rhombohedral Sr3Ga2O6 (R-3) by PBE0 => calculated smallest direct gap 5.19 eV, calculated fundamental gap including spin–orbit effects 5.18 eV, D_calc 4.64 g/cm³, signed distance to the hull of all other phases (positive above) 45 meV per atom
CaDy2Te4 (C2/m) by HSE06 (remark: 4f levels left out) => calculated smallest direct gap 1.90 eV, calculated fundamental gap including spin–orbit effects 1.28 eV
layered perovskite potassium tetrafluorozincate by HSE06 => calculated smallest direct gap 8.23 eV
pyrite-type CdS2 (Pa-3) by HSE06 => calculated smallest direct gap 2.50 eV
Bi16O16(BO2F)(SO3)7 (P1), no spin by HSE06 => calculated smallest direct gap 3.80 eV, D_calc 7.51 g/cm³
SrCaTi2O6 (Cmcm) by HSE06 => calculated smallest direct gap 3.60 eV, calculated fundamental gap including spin–orbit effects 3.57 eV
Sr4LaO(BO3)3 (Cm) by HSE06 => calculated smallest direct gap 5.78 eV
orthorhombic praseodymium scandate by HSE06 (remark: 4f levels left out) => calculated smallest direct gap 6.11 eV; vs expt.: band gap = 4.74 eV
tetragonal ordered Hg0.25Cd0.75Te (I-42m) by HSEsol => calculated smallest direct gap 1.09 eV, D_calc 6.41 g/cm³, signed distance to the hull of all other phases (positive above) 3 meV per atom; vs expt.: Hg0.25Cd0.75Te (alloy, F-43m): optical gap = 1.03 eV (film, electrodeposited, annealed at 300 C, optical absorption)
rhombohedral Lu6WO12 (R-3) by HSE06 => calculated smallest direct gap 4.42 eV
tetragonal CaMgTi2O6 (P4_2mc) by r2SCAN => calculated smallest direct gap 3.07 eV
beta-HfMo2O8 (C2/c) by HSE06 => calculated smallest direct gap 4.46 eV, calculated fundamental gap including spin–orbit effects 4.38 eV
LaGeS3 (P21/c) by HSE06 => calculated smallest direct gap 3.10 eV
tetragonal CuAlGeTe4 (I-4) by HSE06 => calculated smallest direct gap 1.32 eV, calculated fundamental gap including spin–orbit effects 0.52 eV
monoclinic calcium pyroniobate (P2_1/c) by HSE06 => calculated smallest direct gap 5.99 eV
orthorhombic Ag2GeTeS2 (Imm2) by HSE06 => calculated smallest direct gap 0.98 eV, calculated fundamental gap including spin–orbit effects 0.96 eV
orthorhombic Fe2WO6 (Pbcn) by HSE06 => calculated smallest direct gap 3.03 eV, D_calc 6.88 g/cm³, signed distance to the hull of all other phases (positive above) 31 meV per atom
tetragonal Mg2HgZnS4 (I-42m) by r2SCAN => calculated smallest direct gap 2.19 eV
Na2MgSnTe4 (C2) by HSE06 => calculated smallest direct gap 1.95 eV, calculated fundamental gap including spin–orbit effects 1.49 eV
orthorhombic Sr2ThO4 (Pbam) by HSE06 => calculated smallest direct gap 4.99 eV, calculated fundamental gap including spin–orbit effects 4.71 eV
Ba2Ag2HfSe5 (C2/m) by HSE06 => calculated smallest direct gap 1.33 eV, calculated fundamental gap including spin–orbit effects 0.93 eV, D_calc 6.54 g/cm³, signed distance to the hull of all other phases (positive above) 30 meV per atom
triclinic Rb2AgPS4 (P-1) by HSE06 => calculated smallest direct gap 3.49 eV, calculated fundamental gap including spin–orbit effects 3.42 eV; vs expt.: band gap = 2.6 eV (298 K, diffuse reflectance)
monoclinic Hg2Sn3S8 (C2/m) by HSE06+D3 => calculated smallest direct gap 1.75 eV, calculated fundamental gap including spin–orbit effects 1.60 eV, D_calc 5.83 g/cm³, signed distance to the hull of all other phases (positive above) 22 meV per atom
rhombohedral GeSb2Se4 (R3m) by HSE06 => calculated smallest direct gap 0.32 eV
orthorhombic UWO5 (P222_1) by HSE06 => calculated smallest direct gap 0.48 eV
orthorhombic perovskite sodium antimonate by HSE06 => calculated smallest direct gap 3.02 eV, calculated fundamental gap including spin–orbit effects 3.03 eV; vs expt.: NaSbO3 (ilmenite, R-3): band gap = 3.6 eV
brannerite-type CdV2O6 (C2/m) by HSE06 => calculated smallest direct gap 3.75 eV
monoclinic Cu2CdSnSeS3 (Cm) by HSE06 => calculated smallest direct gap 0.97 eV, calculated fundamental gap including spin–orbit effects 0.95 eV
trigonal magnesium phosphide (P-3m1) by HSE06 => calculated smallest direct gap 2.65 eV; vs expt.: Mg3P2 (Ia-3): band gap = 1.6 eV (approximate value)
monoclinic Bi2InS4Cl (C2/m) by HSE06 => calculated smallest direct gap 2.41 eV
triclinic Ta2As4O11 (P-1) by HSE06 => calculated smallest direct gap 4.45 eV
MgHg2Cd2Te5 (Cm) by HSE06 => calculated smallest direct gap 1.16 eV, calculated fundamental gap including spin–orbit effects 0.88 eV